Hf2NiAl3 (space group R-3m) was studied in HSE06 hybrid DFT, where its mean atomic volume equals 16.2 Å³ per atom.
Within r2SCAN meta-GGA, TaBa₂S₂Se₂ (space group I4/mmm) is found to have a mean atomic volume of 27.3 Å³ per atom.
Al₄In₃SbAs₆ (space group Cm) was studied in N12, where its mean atomic volume equals 25.3 Å³ per atom.
Within HISS, Ru₆WNbSi₄ (space group I4/mmm) is found to have a mean atomic volume of 12.9 Å³ per atom.
Within PET-OMAD-S (machine-learned potential), In₅N₂PAs₂ (space group R3m) is found to have a mean atomic volume of 22.1 Å³ per atom.
Within DFT (PBEsol), WYN₃ (space group Pm) (+2.4% biaxial strain in the (001) plane) is found to have a mean atomic volume of 15.4 Å³ per atom.
BiY₂O₂ (space group I4/mmm) (+3% uniaxial strain along [100]) was studied in r2SCAN+SOC, where its mean atomic volume equals 20.3 Å³ per atom.
Within r2SCAN+D3(BJ)+SOC, La2ScAg3 (space group P4/mmm) is found to have a mean atomic volume of 24.2 Å³ per atom.
Within SevenNet-0 (machine-learned potential), WLaMgCaO₆ (space group Cm) is found to have a mean atomic volume of 14.0 Å³ per atom.
GaCoOsTi (space group F4̄3m) was studied in HSEsol, where its mean atomic volume equals 12.8 Å³ per atom.
Within r2SCAN+D3(BJ), PN₂Cl₅ (space group P1) is found to have a mean atomic volume of 26.8 Å³ per atom.
tin diselenide (space group R3̄m) (at 3 GPa) was studied in rVV10, where its mean atomic volume equals 25.6 Å³ per atom. Experimentally, SnSe2 (P-3m1) at ambient pressure has a volume of 25.64 Å³/atom (diffraction).
Ir₃Ru (space group Fmmm) was studied in DFT (PBEsol), where its mean atomic volume equals 13.9 Å³ per atom.
ZrTlLiF₆ (space group P312) (-1.5% biaxial strain in the (0001) plane) was studied in MACE-MPA-0 (machine-learned potential), where its mean atomic volume equals 18.0 Å³ per atom.
Within HSE12s, Mn2AlPb (space group I4mm) is found to have a mean atomic volume of 16.8 Å³ per atom.
Within PET-MAD-S 1.6 (machine-learned potential), TiSiC₂ (space group P3m1) (-2% uniaxial strain along [0001]) is found to have a mean atomic volume of 11.6 Å³ per atom.